hybrid DFT (HSE06) gives stannite-type Cu2ZnSnSe4 (+0.8% biaxial strain parallel to (001)) a calculated smallest direct gap of 0.560 eV. As measured, unstrained Cu2ZnSnSe4 (kesterite, I-4) has a band gap of 1.0 eV (approximate value).
HSE03 predicts that HfTi3O8 [P2/c] (ordered P2/c structure with 25% unlike-atom pairs) has a calculated band gap of 3.73 eV.
DFT-PBE predicts that Fe2CoPt [Immm] has a density of 11.84 g/cm³, a mean distance to the nearest neighbour of 2.481 Å, a lattice constant a of 2.895 Å, a lattice constant b of 4.251 Å, a lattice constant c of 8.338 Å and a mean distance from the Pt site to its 12 nearest neighbours of 2.699 Å.
GLLB-SC predicts that Ga3AlN4 [P3m1] has an electron effective mass of 0.24 m_e.
HSE06@PBE predicts that Ge2Si3C5 [P3m1] (+3% biaxial strain parallel to (0001)) has a calculated band gap of 2.75 eV.
DFT-PBEsol predicts that IrFe [R-3m] has a density of states within about 0.4 eV of the Fermi level of 0.961 states/eV per atom and a largest spin moment on one atom of 2.436 μB.
DFT (LDA) predicts that Cd6SeSTe4 [P3] (+2.4% uniaxial strain parallel to [1-100]) has a calculated band gap of 0.25 eV.
DFT-PBE gives willemite-II Si3N4 [I-43d] a volume of 9.8 Å³/atom. Measurements on Si3N4 (P63/m) find a volume of 10.39 Å³/atom (200 K, diffraction).